DFT results

| formula | symmetry | method | remark | result | experimental value |
|---|---|---|---|---|---|
| HfPtGa5 | P4/mmm | r2SCAN meta-GGA | - | total magnetic moment per atom 0.00 μB per atom | - |
| AuVS2 | R3m | r2SCAN meta-GGA | - | modulus of rigidity 39 GPa; Young's modulus 100 GPa | - |
| Ba3Al4Si2 | P-62m, #189 | r2SCAN meta-GGA | - | total magnetic moment per atom 0.00 μB per atom | - |
| LiAgAl2S4 | Pc, #7 | r2SCAN+rVV10 | - | ΔH_f -1.18 eV atom⁻¹ | - |
| AlGe2 | P42/ncm, #138 | r2SCAN meta-GGA | - | mass density 4.05 g/cm3; cohesive energy 3.59 eV atom⁻¹; density of states at the Fermi energy 0.343 per eV per atom | - |
| Y3Cu2BeAl3 | P-62m, #189 | r2SCAN meta-GGA | - | total magnetic moment per atom 0.00 μB per atom | - |
| TiV2B6 | R-3m, #166 | DFT (PBE) | - | calculated VBM–CBM gap 0.00 eV | - |
| CsPaF6 | P-31c | r2SCAN+rVV10 | - | mass density 4.60 g/cm3; formation energy with respect to competing phases 88 meV atom⁻¹; cohesive energy 5.45 eV atom⁻¹ | - |
| MgMoO3(SeO3) | P63 | r2SCAN+U | - | ΔH_f -1.84 eV atom⁻¹ | - |
| BaCo2Ge2 | I4/mmm, #139 | r2SCAN meta-GGA | - | bulk modulus B 72 GPa | - |
| CsK2As7 | R3, #146 | r2SCAN meta-GGA | - | mass density 3.33 g/cm3; formation energy with respect to competing phases 32 meV atom⁻¹; cohesive energy 2.68 eV atom⁻¹ | - |
| CdI2-type titanium dibromide | P-3m1, #164 | rev-vdW-DF2 | - | ΔH_f -1.11 eV atom⁻¹ | formation enthalpy = -398 kJ/mol (CdI2 type) |
| GdAg4In | P63mc, #186 | r2SCAN meta-GGA | - | mass density 9.63 g/cm3; cohesive energy 3.21 eV atom⁻¹; density of states at the Fermi energy 0.121 per eV per atom | - |
| 4H-strontium manganite | - | r2SCAN meta-GGA | - | mass density 5.46 g/cm3; formation energy with respect to competing phases -37 meV atom⁻¹; cohesive energy 5.34 eV atom⁻¹ | - |
| Ni7O8 | C2/m, #12 | r2SCAN+U | - | mass density 6.32 g/cm3; formation energy with respect to competing phases 59 meV atom⁻¹; density of states at the Fermi energy 0.27 per eV per atom | - |
| GdCo2Ni2B4 | Pmmn, #59 | r2SCAN meta-GGA | - | largest site-resolved magnetic moment 7.01 Bohr magnetons; J_s 0.00 T; absolute value of the spin polarization at E_F 0.0 %; FM stabilisation energy against the most favourable competing order -9.4 meV per magnetic atom | - |
| Mg3Sb2 | P-3m1 | r2SCAN meta-GGA | - | mass density 4.03 g/cm3; formation energy with respect to competing phases 22 meV atom⁻¹ | density = 3.99 g/cm³ |
| K4Au7Ge2 | R-3m, #166 | DFT (PBE) | - | mass density 7.81 g/cm3; formation energy with respect to competing phases -49 meV atom⁻¹; cohesive energy 2.84 eV atom⁻¹; density of states at the Fermi energy 0.276 per eV per atom | - |
| K2GeBr6 | Fm-3m, #225 | r2SCAN+rVV10 | - | mass density 3.88 g/cm3; formation energy with respect to competing phases 39 meV atom⁻¹; cohesive energy 2.86 eV atom⁻¹ | - |
| Cs2CrF4 | P21/c, #14 | r2SCAN+U+rVV10 | the magnetic order is undecided | total magnetic moment per atom 0.00 μB per atom | - |
| Fe3Co2Ni9P7 | P-6, #174 | DFT (PBEsol) | - | ΔH_f -0.49 eV atom⁻¹ | - |
| PdSi2 | Fm-3m | r2SCAN meta-GGA | - | total magnetic moment per atom 0.00 μB per atom | - |
| V4MoC4 | I4/m, #87 | r2SCAN meta-GGA | - | total magnetic moment per atom 0.00 μB per atom | - |
| LaPaSe4 | P2/m | r2SCAN+rVV10 | - | mass density 5.87 g/cm3; formation energy with respect to competing phases 96 meV atom⁻¹; cohesive energy 5.43 eV atom⁻¹ | - |
| 2H-molybdenum sulfide selenide | - | r2SCAN+D4 | - | mass density 5.91 g/cm3; formation energy with respect to competing phases 6 meV atom⁻¹ | - |
| Tl2Fe5O9 | P-3m1 | r2SCAN meta-GGA | - | ΔH_f -1.46 eV atom⁻¹ | - |
| LiIrPbH6 | F-43m, #216 | r2SCAN meta-GGA | - | calculated VBM–CBM gap 2.19 eV | - |
| Cs2SiF6 (cesium hexafluorosilicate) | P-3m1, #164 | r2SCAN0 | - | total magnetic moment per atom 0.00 μB per atom | - |
| wurtzite-stannite copper cadmium germanium sulfide | - | DFT (PBE) | - | total magnetic moment per atom 0.00 μB per atom | - |
| AgSO4 (silver(II) sulfate) | Ibam, #72 | r2SCAN meta-GGA | - | total magnetic moment per atom 0.00 μB per atom | - |
| AgBiCl6 | R-3 | r2SCAN+rVV10 | - | ΔH_f -0.76 eV atom⁻¹ | - |
| PbFCl-type strontium fluorochloride | - | DFT (PBE) | - | atomic volume 20.4 Å3/atom | volume = 19.74 Å³/atom (diffraction) |